Calculated properties

## As4Cs3H4Rb (P1, triclinic), under 1 GPa pressure
GLLB-SC results
theoretical minimum direct energy gap: 1.843 eV

## chromium tantalum carbide (Cr2Ta2C3) (C2/m, monoclinic), (010) in-plane biaxial strain of +3%
SevenNet-l3i5 (machine-learned potential) results
V/N: 11.3 Å³/atom

## Hg4Se4TeZn (Imm2, orthorhombic)
optPBE-vdW results
remark: without LO-TO splitting
highest phonon wavenumber at q = 0 (without LO–TO splitting): 177 cm⁻¹

## PdMn8 intermetallic (I4/mmm, tetragonal), with the lattice vectors of PdNi8
DFT (PBEsol) results
D(E) averaged from about 0.2 eV below to about 0.2 eV above E_F: 1.276 states/eV per atom

## strontium lead tin oxide (SrPbSn2O6) (Imm2, orthorhombic)
DFT (PBEsol) results
V/N: 13.4 Å³/atom

## W2SiGe (Cmmm)
PET-OMat-S (machine-learned potential) results
V/N: 15.3 Å³/atom

## HfSiO4 (I-4m2)
SevenNet-l3i5 (machine-learned potential) results
formation energy per atom: -3.07 eV/atom
measured: HfSiO4 (I41/amd): formation enthalpy -2050 kJ/mol (powder, 298 K, drop solution calorimetry)

## Cu3AsTe2Se2 (C2), +1% uniaxial strain along [001]
SevenNet-l3i5 (machine-learned potential) results
remark: without LO-TO splitting
highest phonon wavenumber at q = 0 (without LO–TO splitting): 196 cm⁻¹

## LiBeP (P63/mmc)
r2SCAN meta-GGA results
hole effective mass m_h* harmonically averaged over directions: 0.453 m₀

## Be2Si2P3Sb (C2)
DFT (PBEsol) results
V/N: 18.1 Å³/atom

## LaYAgMg intermetallic (P4mm, tetragonal)
PET-MAD-S 1.6 (machine-learned potential) results
remark: doubtful: it relaxed to a cell whose proportions differ from the given one's by over 8%
formation energy per atom: -0.21 eV/atom

## SrCaAu2Ga2 intermetallic (P-3m1, trigonal)
SevenNet-0 (machine-learned potential) results
elastic stiffness coefficient c44: 12.91 GPa
Poisson's ratio (Voigt–Reuss–Hill average): 0.355
polycrystalline longitudinal elastic wave velocity v_l: 2.976 km/s
aggregate shear-wave velocity V_S: 1.413 km/s
θ_D from elastic constants: 164.2 K